{"compound": "Ba2CoLaO6", "space_group": "Fm-3m", "system": "+2% (001) biaxial strain", "method": "PBEsol+DMFT", "highest long-lived on-site d-electron moment in the paramagnetic (PM) phase [μB]": 1.970, "maximum instantaneous local moment of a d shell [μB]": 2.329}
{"compound": "2H-S2Ta", "space_group": "P63/mmc", "system": "uniaxial strain ε = -1.2% along [1-100]", "method": "optB88-vdW", "DOS within ~0.2 eV of EF [states/eV per atom]": 0.802, "strain energy Es [meV/atom]": 1.564, "longitudinal stress in uniaxial tension (+) or compression (−) [GPa]": -2.177}
{"compound": "Au6Mn5", "space_group": "Immm", "method": "r²SCAN", "remark": "not the ground state", "theoretical bandgap energy [eV]": 0.0}
{"compound": "AgInGa5", "space_group": "P4/mmm", "system": "+2.4% biaxial strain in the (110) plane, other dimensions held", "method": "HSE", "remark": "doubtful", "strain energy Es [meV/atom]": 6.150}
{"compound": "B1 NY", "method": "rSCAN", "atomic volume [Å^3/atom]": 15, "experimental value": "volume 14.65 Å³/atom (diffraction)"}
{"compound": "NaNCO", "space_group": "R3m", "system": "+2.4% biaxial strain in the (0001) plane", "method": "GW (G0W0 from PBE)", "theoretical bandgap energy [eV]": 7.6}
{"compound": "CsMg4SbBi2", "space_group": "P4/mmm", "method": "HSE", "lattice constant a [angstrom]": 4.782, "lattice constant c [angstrom]": 11.62, "volumetric mass density [g/cm^3]": 4.811, "mean nearest-neighbour (NN) spacing [angstrom]": 3.058}
{"compound": "M'-type LuO4Ta", "system": "+0.75% (010) biaxial strain", "method": "GGA-PBEsol", "reciprocal of the direction-averaged inverse hole effective mass [m₀]": 1.884, "median optical excitation energy [eV]": 8.424, "strain energy Es [meV/atom]": 1.305, "average in-plane normal stress (+ tensile, − compressive) [GPa]": 2.576}
{"compound": "GeSc4Sn3", "space_group": "Pmm2", "system": "uniaxial strain ε = -3% along [001]", "method": "GGA-PBEsol", "DOS within ~0.2 eV of EF [states/eV per atom]": 0.585, "strain energy Es [meV/atom]": 11.79, "longitudinal stress in uniaxial tension (+) or compression (−) [GPa]": -5.714}
{"compound": "O2Zr", "space_group": "Pca21", "system": "+4.5% shear, axes [010] and [100]", "method": "DD-RSH-CAM", "theoretical bandgap energy [eV]": 6.4, "experimental value": "unstrained O2Zr (phase not stated): band gap 5.8 eV (indirect)"}
{"compound": "WCrSi4C6", "space_group": "P3m1", "method": "SevenNet-0 (machine-learned potential)", "incompressibility [GPa]": 207}
{"compound": "YBi", "space_group": "Pm-3m", "method": "GGA-PBEsol", "DOS within ~0.2 eV of EF [states/eV per atom]": 1.094}
{"compound": "GeSrTe2", "space_group": "P4/mmm", "method": "GGA-PBEsol", "electron effective mass [m₀]": 0.13}
{"compound": "CCrFe2Sn", "space_group": "P4/mmm", "method": "rVV10", "remark": "doubtful", "C44 [GPa]": 90.64, "E_MAE (easy axis > 0) [meV/atom]": 0.096, "uniaxial magnetocrystalline anisotropy constant Ku (positive for easy axis) [MJ/m³]": 1.278, "orbital magnetic moment μL of the most magnetic species [μB]": 0.010, "isotropic Poisson ratio (VRH)": 0.281, "longitudinal wave velocity of the polycrystalline aggregate [km s⁻¹]": 6.091}
{"compound": "CaO2", "space_group": "Pna21", "method": "HSE", "lattice constant a [angstrom]": 7.098, "b-axis length [angstrom]": 3.600, "lattice constant c [angstrom]": 5.899, "volumetric mass density [g/cm^3]": 3.176, "mean nearest-neighbour (NN) spacing [angstrom]": 1.776, "experimental value": "a = 7.103, b = 3.594, c = 5.926 Å (synchrotron powder X-ray diffraction, on the paper's own axes); CaO2 (I4/mmm): density 3.23 g/cm³"}
{"compound": "CGeN2", "space_group": "P63/mmc", "method": "HSE", "theoretical bandgap energy [eV]": 0.9}
{"compound": "AuSn", "space_group": "Pm-3m", "method": "WC", "DOS within ~0.2 eV of EF [states/eV per atom]": 0.417, "energy relative to the P4/mmm phase [meV/atom]": -2.88}
{"compound": "As4CaMg5", "space_group": "P-3m1", "system": "under biaxial strain of +2% in the (0001) plane, other dimensions fixed", "method": "HSE", "theoretical minimum vertical band gap [eV]": 1.670, "reciprocal of the direction-averaged inverse hole effective mass [m₀]": 0.234, "strain energy Es [meV/atom]": 7.926, "average in-plane normal stress (+ tensile, − compressive) [GPa]": 2.768}
{"compound": "AgS2Sb", "space_group": "P4mm", "method": "PBEsol+D3(BJ)", "lowest ω_opt(Γ) (< 0 if imaginary) [cm-1]": 33.18}
{"compound": "AlFe", "space_group": "Pnma", "method": "MEAM (force field)", "atomic volume [Å^3/atom]": 13, "experimental value": "AlFe (Pm-3m): volume 12.32 Å³/atom (diffraction)"}
{"compound": "Hf3In3IrPd", "space_group": "P-6", "method": "HSE", "theoretical bandgap energy [eV]": 0.0}
{"compound": "ClCs2F5NaV", "space_group": "I4mm", "system": "AFM, alternating (110) planes", "method": "r²SCAN", "magnetic moment per atom [μB per atom]": 0.0}
{"compound": "CoN", "space_group": "F-43m", "method": "rMS-RPBEl", "atomic volume [Å^3/atom]": 9}
{"compound": "LuMn2Si2", "space_group": "I4/mmm", "method": "vdW-DF2", "magnetic moment per atom [μB per atom]": 0.7}